{"formula": "C3Ge", "sg": "P-6m2", "case": "fixed SiC3 cell", "xc": "HSE06", "remark": "doubtful: the step to a band edge, which was taken from another method's bands, may not hold here", "calculated electronic band gap [eV]": 0.00}
{"formula": "monoclinic HfO2", "sg": "P21/c", "case": "under biaxial strain of -2.4% in the (001) plane", "xc": "PBEsol", "atomic volume [Å^3/atom]": 11.0, "observed": "unstrained HfO2 (P21/c): volume = 11.53 Å³/atom (diffraction)"}